LaZn5 (P6/mmm): calculated and measured properties

Lattice constant a
- calculated, PBEsol: 5.358 Å
- calculated, PBE: 5.462 Å
- experiment: 5.43 Å (Zn5Ca type)
- experiment: 5.465 Å (single crystal, 296 K, single-crystal X-ray diffraction)
- experiment: 5.44 Å (D2d)
- experiment: 5.427 Å (CaCu5 type)

Lattice constant c
- calculated, PBE: 4.292 Å
- calculated, PBEsol: 4.195 Å
- experiment: 4.217 Å (D2d)
- experiment: 4.225 Å (CaCu5 type)
- experiment: 4.257 Å (296 K, diffraction)

Volume
- calculated, PET-OMat-S (machine-learned potential): 18.39 Å³/atom
- calculated, SevenNet-0 (machine-learned potential): 18.57 Å³/atom
- calculated, PBEsol: 17.42 Å³/atom
- calculated, r2SCAN: 17.85 Å³/atom
- calculated, PET-MAD-S 1.6 (machine-learned potential): 17.69 Å³/atom
- calculated, r2SCAN+rVV10: 17.58 Å³/atom
- calculated, LDA: 16.65 Å³/atom
- calculated, PBEsol+D3(BJ): 16.64 Å³/atom
- calculated, MACE-MPA-0 (machine-learned potential): 18.32 Å³/atom
- calculated, AM05: 17.2 Å³/atom
- calculated, PET-OMAD-S (machine-learned potential): 17.35 Å³/atom
- calculated, PBE: 18.09 Å³/atom
- calculated, optB88-vdW: 17.71 Å³/atom
- calculated, rSCAN: 17.74 Å³/atom
- experiment: 18.36 Å³/atom (296 K, diffraction)

Formation energy
- calculated, PET-MAD-S 1.6 (machine-learned potential): -0.37 eV/atom
- calculated, optB88-vdW: -0.333 eV/atom
- calculated, PET-OMat-S (machine-learned potential): -0.319 eV/atom
- calculated, LDA: -0.311 eV/atom
- calculated, PBE: -0.313 eV/atom
- calculated, r2SCAN: -0.347 eV/atom
- calculated, SevenNet-l3i5 (machine-learned potential): -0.32 eV/atom
- calculated, MACE-MPA-0 (machine-learned potential): -0.312 eV/atom
- calculated, PBEsol+D3(BJ): -0.309 eV/atom
- calculated, PBEsol: -0.309 eV/atom
- calculated, PET-OMAD-S (machine-learned potential): -0.276 eV/atom
- calculated, r2SCAN+rVV10: -0.346 eV/atom
- experiment: -188.4 kJ/mol, or -0.3254 eV/atom (formation enthalpy, powder, 298 K, solution calorimetry in liquid tin)